Calculated properties

- MnVAs2Br2 in Pm: DFT-LDA (remark: doubtful: it includes the strain energy of another functional's geometry) energy of formation -0.3 eV/atom
- argutite (GeO2), at 8 GPa: MACE-MPA-0 (machine-learned potential) volume 9 Å³/atom; vs lab value: GeO2 (P42/mnm) at ambient pressure: volume 9.26 Å³/atom (diffraction)
- La2ScAlO6 in I4/m, #87: SevenNet-0 (machine-learned potential) volume 12 Å³/atom
- Pt2GeSi in Pmc2_1, #26, +2% biaxial strain in the (001) plane, other dimensions held: DFT (PBEsol) mean distance to the nearest neighbour 2.449 Å, shortest distance from Ge to its first shell of neighbours 2.510 Å, longest distance from Ge to its first shell of neighbours 3.008 Å